Simulation summary

[DFT (PBE)] orthorhombic ordered Hf₀.₇₅Zr₀.₂₅N (#44), -2% uniaxial strain along [010]: average volume per atom = 11.6 A^3/atom
[DFT (PBEsol)] orthorhombic Co₃GeSi₂ (#65), -1% biaxial strain in the (010) plane: average volume per atom = 11.0 A^3/atom
[DFT (PBEsol)] orthorhombic H₂Yb: average volume per atom = 10.7 A^3/atom [measured: volume 11.84 Å³/atom (diffraction)]
[rigid-ion Morse (force field)] GeSiO4 (Cmmm), -1% biaxial strain in the (100) plane: average volume per atom = 8.8 A^3/atom
[rev-vdW-DF2] trigonal ordered Hf₀.₅Zr₀.₅SeTe (#164): average volume per atom = 27.4 A^3/atom
[DFT (PBEsol)] wurtzite AlN, at 5 GPa: average volume per atom = 10.2 A^3/atom [measured: AlN (P63mc) at ambient pressure: volume 10.43 Å³/atom (diffraction)]
[SevenNet-0 (machine-learned potential)] orthorhombic cesium gold copper oxide (Cs₂AuCuO₄) (#38): average volume per atom = 24.3 A^3/atom
[DFT (PBEsol)] rhombohedral HgPbSeTe (#160): average volume per atom = 27.7 A^3/atom
[Stillinger-Weber (force field)] orthorhombic mercury zinc telluride (Hg₂ZnTe₃) (#44): average volume per atom = 31.8 A^3/atom
[DFT (PBE)] monoclinic indium silver oxide (In₃Ag₅O₄) (#12), at 5 GPa: average volume per atom = 16.6 A^3/atom
[rVV10] In2Al4N3Sb3 (P3m1), at 2 GPa: average volume per atom = 19.2 A^3/atom
[PET-MAD-S 1.6+D3(BJ) (machine-learned potential)] beta-GaSe (#194), +1.6% biaxial strain in the (0001) plane: average volume per atom = 25.0 A^3/atom [measured: unstrained GaSe (P63/mmc): volume 24.24 Å³/atom (diffraction)]
[MACE-MPA-0 (machine-learned potential)] orthorhombic potassium bismuth titanium oxide (KBiTi₂O₆) (#25): average volume per atom = 14.1 A^3/atom
[DFT (PBEsol)] hexagonal CoFe intermetallic (#187), +1% uniaxial strain along [0001] (remark: doubtful): average volume per atom = 9.9 A^3/atom [measured: unstrained CoFe (Pm-3m): volume 11.66 Å³/atom (diffraction)]
[DFT (PBEsol)] GdZnTl (P63/mmc), +1.6% biaxial strain in the (0001) plane: average volume per atom = 22.9 A^3/atom
[MACE-MPA-0 (machine-learned potential)] double perovskite Ba2ScNbO6 (Fm-3m): average volume per atom = 14.4 A^3/atom